{"compound": "Al6O19P4", "space_group": "C2, no. 5", "method": "PBE0", "magnetic moment per atom [Bohr magnetons per atom]": 0.00}
{"compound": "Au2TeI6", "space_group": "C2/c", "method": "HSE06 with spin-orbit coupling where it matters, at 300 K", "HSE06 hole DOS mass [m_e]": 2.54}
{"compound": "CuNb3B3", "space_group": "Cmcm, no. 63", "system": "spin-orbit: if heavy", "method": "phonons alone in r²SCAN, at 300 K", "electron-phonon resistivity ρe-ph at T = 300 K [uOhm cm]": 15.77, "electron MFP at 300 K (r²SCAN, incl. SOC correction if any) [nm]": 11.8}
{"compound": "ScCsSe2", "space_group": "R-3m, no. 166", "system": "temperature: 600, doping: 21", "method": "scattering in proportion to the density of states in r²SCAN", "Seebeck coefficient at 600 K and an electron concentration of 10²¹ cm⁻³ with a scattering rate proportional to the density of states [μV/K]": -43, "Seebeck coefficient at 600 K and a hole concentration of 10²¹ cm⁻³ with a scattering rate proportional to the density of states [μV/K]": 22}
{"compound": "ScAlO3", "space_group": "P63/mmc", "method": "HSE06", "computed electronic band gap [eV]": 5.97}
{"compound": "Cd5Ga2Sb2S5", "space_group": "Imm2", "method": "r²SCAN+rVV10", "bulk modulus B [GPa]": 58}
{"compound": "SnLi3Ge2", "space_group": "Cmcm, no. 63", "system": "compare: mixture", "method": "RPBE", "V0 (RPBE) [Å3/atom]": 19.87, "ΔEf (RPBE) [eV atom⁻¹]": -0.215}
{"compound": "WHg2O4", "space_group": "C2/c, no. 15", "method": "r²SCAN with independent particles and HSE06's gap, where absorption reaches 1 per μm", "remark": "by direct transitions alone, 0.16 eV above the indirect gap", "optical absorption edge taken at α = 1 μm⁻¹ [eV]": 3.14}
{"compound": "ZrOS", "space_group": "P2_13, no. 198", "method": "r²SCAN", "magnetic moment per atom [Bohr magnetons per atom]": 0.00}
{"compound": "NiSc", "space_group": "Pm-3m, no. 221", "method": "r²SCAN", "density ρ [g cm⁻³]": 5.53, "E_hull (compound itself excluded from the hull) [meV atom⁻¹]": -48, "E_coh [eV atom⁻¹]": 4.81, "DOS(EF) [per eV per atom]": 0.65}
{"compound": "Ac4La2O6Te3", "space_group": "Fmmm, no. 69", "method": "r²SCAN", "r2SCAN electronic dielectric constant": 5.81}
{"compound": "ε-TiO", "method": "r²SCAN", "mean atomic volume [Å3/atom]": 10.3, "lab value": "TiO (Fm-3m): volume = 9.89 Å³/atom (diffraction)"}